Calculated properties

According to PBE+D3(BJ), monoclinic Sn2PtS2Se4 [Cm, No. 8] has a length of lattice vector a of 13.03 angstrom, a cell length b of 3.756 angstrom and a lattice parameter c of 8.585 angstrom.

As measured, Mg2PtSi (P63/mmc) has a = 4.254, c = 8.542 Å (ordered Na3As type). At the LDA level, hexagonal Mg2PtSi [P63/mmc, No. 194] shows a length of lattice vector a of 4.245 angstrom, a lattice parameter c of 8.397 angstrom, a crystallographic density Dx of 6.887 g/cm³, a mean nearest-neighbour (NN) spacing of 2.625 angstrom and a shortest interatomic distance of 2.451 angstrom.

At the r²SCAN level, silicon substituting for gallium (site 1 of 2) in monoclinic AlGaAs2 [Cm, No. 8] (12.5% Si-doped) shows a length of lattice vector a of 14.83 angstrom, a cell length b of 4.023 angstrom, a lattice parameter c of 6.919 angstrom, a ⟨d⟩ from the doped site to its 4 NNs of 2.411 angstrom and a relative variation of the volume per atom of -0.071 %.

Experimentally, GaP (P63mc) has a = 3.842, c = 6.335 Å (nanostructure, synchrotron X-ray diffraction). Experimentally, GaP (cubic -43m, F-43m) has a density of 4130 kg/m³, or 4.13 g/cm³. At the PBE level, wurtzite GaP [P63mc, No. 186] shows a length of lattice vector a of 3.882 angstrom, a lattice parameter c of 6.396 angstrom, a crystallographic density Dx of 4.007 g/cm³, a mean nearest-neighbour (NN) spacing of 2.381 angstrom and a mean bond length at the P site for 4-fold coordination of 2.384 angstrom.

At the PBE level, gallium substituting for silicon (site 4 of 4) in triclinic SiO2 [P1, No. 1] (1-in-8 replacement) shows a length of lattice vector a of 5.060 angstrom, a cell length b of 7.248 angstrom, a lattice parameter c of 7.256 angstrom, a ⟨d⟩ from the doped site to its 4 NNs of 1.844 angstrom and a relative variation of the volume per atom of 2.569 %.

According to r²SCAN, monoclinic Si [C2/m, No. 12] has a length of lattice vector a of 13.85 angstrom, a cell length b of 3.847 angstrom and a lattice parameter c of 6.339 angstrom.

According to PBEsol, bismuth substituting for arsenic (site 5 of 6) in trigonal Ga2AlAs3 [P3m1, No. 156] (16.7% Bi-doped) has a length of lattice vector a of 4.098 angstrom, a lattice parameter c of 20.13 angstrom, a ⟨d⟩ from the doped site to its 4 NNs of 2.662 angstrom and a relative variation of the volume per atom of 6.015 %.

Experimentally, unstrained HgO (P3121) has a = 3.577, c = 8.681 Å (diffraction). At the PBE+D3(BJ) level, trigonal HgO [P3221, No. 154] (-0.75% biaxial strain in the (0001) plane) shows a length of lattice vector a of 3.622 angstrom and a lattice parameter c of 8.865 angstrom.

At the PBE level, In2AlAsSb2 [Imm2] (under -4.5% of biaxial strain in the (001) plane ({001} on the underlying tetragonal axes)) shows a length of lattice vector a of 4.270 angstrom, a cell length b of 4.308 angstrom and a lattice parameter c of 19.83 angstrom.

At the PBEsol level, double perovskite Cs2AgInF6 [Fm-3m] shows a length of lattice vector a of 9.012 angstrom, a crystallographic density Dx of 5.467 g/cm³, a mean nearest-neighbour (NN) spacing of 2.342 angstrom and a shortest interatomic distance of 2.088 angstrom.

According to PBE+D3(BJ), vanadium substituting for titanium (site 1 of 2) in monoclinic HfZrTi2S8 [P2/m, No. 10] (1-in-4 replacement) has a length of lattice vector a of 6.034 angstrom, a cell length b of 3.484 angstrom, a lattice parameter c of 11.23 angstrom, a ⟨d⟩ from the doped site to its 6 NNs of 2.402 angstrom and a relative variation of the volume per atom of -1.262 %.

According to r²SCAN, monoclinic Mn3Co2Ni7 [P2/m, No. 10] has a length of lattice vector a of 5.031 angstrom, a cell length b of 3.590 angstrom and a lattice parameter c of 7.869 angstrom.

According to PBE+D3(BJ), monoclinic W3S4Se2 [Cm, No. 8] has a length of lattice vector a of 16.60 angstrom, a cell length b of 3.197 angstrom, a lattice parameter c of 6.420 angstrom, a crystallographic density Dx of 8.520 g/cm³, a mean nearest-neighbour (NN) spacing of 2.434 angstrom and a lattice angle β of the conventional cell of 106.6 °.

At the PBE level, monoclinic AlGa3B2P6 [Pm, No. 6] shows a length of lattice vector a of 6.422 angstrom, a cell length b of 3.637 angstrom, a lattice parameter c of 8.997 angstrom and a lattice angle β of the conventional cell of 91.29 °.

According to PBEsol, tetragonal CoNi3Al4 [P4/mmm, No. 123] (+1.5% biaxial strain in the (001) plane) has a length of lattice vector a of 4.099 angstrom and a lattice parameter c of 5.595 angstrom.

According to PBEsol, carbon substituting for nitrogen (site 1 of 3) in rhombohedral YAl4N5 [R-3m, No. 166] (20% C-doped) has a length of lattice vector a of 2.985 angstrom, a lattice parameter c of 37.66 angstrom, a ⟨d⟩ from the doped site to its 6 NNs of 2.270 angstrom and a relative variation of the volume per atom of 2.468 %.

At the PBE+D3(BJ) level, P substituting for Se (site 1 of 4) in In3GaSe4 [P3m1] (1 in 16) shows a length of lattice vector a of 3.979 angstrom, a lattice parameter c of 16.35 angstrom, a ⟨d⟩ from the doped site to its 3 NNs of 2.505 angstrom and a relative variation of the volume per atom of -1.239 %.

At the PBEsol level, tetragonal NaYBi [I4/mmm, No. 139] shows a length of lattice vector a of 4.777 angstrom, a lattice parameter c of 16.65 angstrom, a crystallographic density Dx of 5.610 g/cm³, a mean nearest-neighbour (NN) spacing of 3.205 angstrom and a shortest interatomic distance of 3.201 angstrom.

According to PBE, trigonal HfTiN2 [P-3m1, No. 164] has a length of lattice vector a of 3.077 angstrom, a lattice parameter c of 5.414 angstrom, a crystallographic density Dx of 9.517 g/cm³, a mean nearest-neighbour (NN) spacing of 2.216 angstrom and a shortest interatomic distance of 2.199 angstrom.

In experiments on HfTiO4 (Pbcn), the density is 7.21 g/cm³. According to r²SCAN, orthorhombic HfTiO4 [P21212, No. 18] has a length of lattice vector a of 4.699 angstrom, a cell length b of 5.081 angstrom, a lattice parameter c of 5.624 angstrom, a crystallographic density Dx of 7.181 g/cm³, a mean nearest-neighbour (NN) spacing of 1.956 angstrom and a shortest interatomic distance of 1.902 angstrom.

At the PBE level, niobium substituting for zirconium (site 1 of 2) in orthorhombic HfZr3O8 [Amm2, No. 38] (1-in-6 replacement) shows a length of lattice vector a of 3.611 angstrom, a cell length b of 7.216 angstrom, a lattice parameter c of 10.48 angstrom, a ⟨d⟩ from the doped site to its 4 NNs of 2.009 angstrom and a relative variation of the volume per atom of -0.779 %.

According to PBE+D3(BJ), monoclinic W4S5Te3 [Pm, No. 6] has a length of lattice vector a of 5.654 angstrom, a cell length b of 3.274 angstrom and a lattice parameter c of 12.90 angstrom.

At the PBEsol level, Br substituting for Te (next to 1 Cd and 3 Mn) in CdMnTe2 [Cm] (1 in 16) shows a length of lattice vector a of 7.679 angstrom, a cell length b of 4.494 angstrom, a lattice parameter c of 7.752 angstrom, a ⟨d⟩ from the doped site to its 4 NNs of 2.806 angstrom and a relative variation of the volume per atom of -0.335 %.

At the PBEsol level, monoclinic GeSi2C3 [Cm, No. 8] shows a length of lattice vector a of 20.49 angstrom, a cell length b of 2.576 angstrom and a lattice parameter c of 6.038 angstrom.